In the lab, Cs2Te (Pnma) shows a band gap of 3.3 eV.
Task: estimate the HSE06 result for cesium telluride (space group Pnma).
Answer: computed least direct gap 2.65 eV

Q: What does r2SCAN give for Hg$_2$Mo$_2$O$_7$ (space group P2/c)?
A: The computed least direct gap is 2.71 eV.

Task: estimate the HSE06 result for cesium nitrite (space group P3$_1$21).
Answer: computed least direct gap 4.17 eV

Task: estimate the HSE06 result for AlHO (space group I4/mmm).
Answer: computed least direct gap 5.97 eV

Task: estimate the HSE06 result for Ra$_2$DyNbO$_6$ (space group Fm$\bar{3}$m) (remark: 4f levels left out).
Answer: computed least direct gap 4.60 eV

Task: estimate the HSE06 result for Be$_3$Te$_2$I$_2$ (space group P$\bar{4}$m2).
Answer: computed least direct gap 3.13 eV

Task: estimate the r2SCAN result for scandium tellurate (space group P321).
Answer: computed least direct gap 3.85 eV

Q: What does HSE06 give for Tl$_2$CuAlS$_3$ (space group Cm)?
A: The computed least direct gap is 2.14 eV.

Experiment gives GaSe (R3m) a band gap of 2.0 eV. Experiment gives GaSe (hexagonal) a density of 5.03 g/cm³ (300 K).
Task: estimate the HSE06+D3 result for γ-gallium selenide (space group R3m).
Answer: computed least direct gap 1.80 eV, density 5.21 g/cm³ and energy above competing phases -89 meV/atom

Task: estimate the HSE06 result for RbInO (space group C2/m).
Answer: computed least direct gap 1.75 eV

Q: What does HSE06 give for CsNbB$_2$O$_6$ (space group Pmn2$_1$)?
A: The computed least direct gap is 5.09 eV.

Q: What does HSE06 give for Zn$_5$TeSe$_4$ (space group R3m)?
A: The computed least direct gap is 1.49 eV.

Q: What does HSE06 give for BaErCuSe$_3$ (space group Cmcm) (remark: 4f levels left out)?
A: The computed least direct gap is 2.04 eV.

In the lab, PCl5 (P4/n) shows a density of 2.12 g/cm³ (tetragonal, X-ray density, X-ray diffraction).
Q: What does HSE06+D3 give for tetragonal phosphorus pentachloride?
A: The computed least direct gap is 3.32 eV, the density is 2.23 g/cm³ and the energy above competing phases is -84 meV/atom.

In experiments on ThOSe (P4/nmm), the band gap is 1.65 eV (single crystal, single-crystal optical absorption).
Task: estimate the HSE06 result for thorium oxyselenide (space group P4/nmm).
Answer: computed least direct gap 1.57 eV

Task: estimate the HSE06 result for HfGe2N4 (space group P-3m1).
Answer: computed least direct gap 2.68 eV

Task: estimate the HSE06 result for β-magnesium sulfate.
Answer: computed least direct gap 7.95 eV

Q: What does HSE06 give for RbLiZnO$_2$ (space group C2/m)?
A: The computed least direct gap is 3.87 eV.

Task: estimate the HSE06 result for CsBaF$_3$ (space group Pnma).
Answer: computed least direct gap 7.80 eV

Q: What does HSE06 give for TlYO$_3$ (space group R$\bar{3}$)?
A: The computed least direct gap is 3.17 eV.

Task: estimate the HSE06 result for AlTaN$_2$ (space group P6$_3$/mmc).
Answer: computed least direct gap 2.20 eV

Task: estimate the HSE06 result for Sr$_3$O(OH)$_4$ (space group R$\bar{3}$m).
Answer: computed least direct gap 5.02 eV

Measurements on Cu3VO4 (I-42m) find an optical gap of 1.17 eV (roughly, at an unstated temperature, by diffuse reflectance, on a powder).
Q: What does r2SCAN+U give for copper(I) vanadate (space group I$\bar{4}$2m)?
A: The computed least direct gap is 0.54 eV.

As measured, TlI (Cmcm) has a band gap of 2.8 eV.
Q: What does HSE06 give for cubic thallium(I) iodide?
A: The computed least direct gap is 2.57 eV.